First-principles data

As measured, AuCd (Pm-3m) has a volume of 18.30 Å³/atom (diffraction). When AuCd (P63/mmc, No. 194) is calculated with PET-OMat-S (machine-learned potential), the mean atomic volume is 23.3 Å³ per atom. When Sr2FeGaO5 (Fmmm) is calculated with PBE+U, the highest spin moment of any atom is 4.210 μ_B. When F10FeGa2Mn (C2/m, No. 12) (under biaxial strain of +3% in the (001) plane) is calculated with r2SCAN, the theoretical E_gap is 1.37 eV. When O6ScSn2Ta (Fm-3m, No. 225) is calculated with r2SCAN, the theoretical E_g^dir is 2.220 eV.